Within MACE-MPA-0 (machine-learned potential), spinel CdAl2S4 is found to have an average volume per atom of 20 A^3/atom. Measurements on CdAl2S4 (I-4) find a volume of 22.82 Å³/atom (diffraction).
Within DFT (PBE), fcc Ir (Fm-3m) is found to have an average volume per atom of 15 A^3/atom. In the lab, it shows a volume of 14.15 Å³/atom (diffraction).
Within PET-OMat-S (machine-learned potential), Ru2RhNiAl4 (Cmmm, no. 65) is found to have an average volume per atom of 13 A^3/atom.
B2 FeRh was studied in DFT (PBE), where its average volume per atom equals 14 A^3/atom. Measurements on it find a volume of 13.41 Å³/atom (diffraction).
Within rigid-ion Morse (force field), SnGeO4 (Immm) is found to have an average volume per atom of 11 A^3/atom.
TaAl (R-3m) was studied in PET-OMat-S (machine-learned potential), where its average volume per atom equals 17 A^3/atom.
W was studied in DFT (PBEsol), where its average volume per atom equals 16 A^3/atom. In experiments on it, the volume is 15.85 Å³/atom (298 K, diffraction).
Within PBE+D3(BJ), 1T-PtSe2 (P-3m1) is found to have an average volume per atom of 20 A^3/atom. Measurements on it find a volume of 20.18 Å³/atom (diffraction).
GaN was studied in DFT (PBE), where its average volume per atom equals 12 A^3/atom. Experiment gives it a volume of 11.52 Å³/atom (diffraction).
LaThZn (Ima2, no. 46) was studied in PET-MAD-S 1.6 (machine-learned potential) (remark: doubtful: it relaxed to a cell whose proportions differ from the given one's by over 8%), where its average volume per atom equals 28 A^3/atom.
IrPtSi2 (P21/m) was studied in MACE-MPA-0 (machine-learned potential), where its average volume per atom equals 15 A^3/atom.
Na2TeO3 (Pma2, no. 28) was studied in DFT (PBE), where its average volume per atom equals 17 A^3/atom. When Na2TeO3 (P21/c) is measured, the volume is 14.67 Å³/atom (diffraction).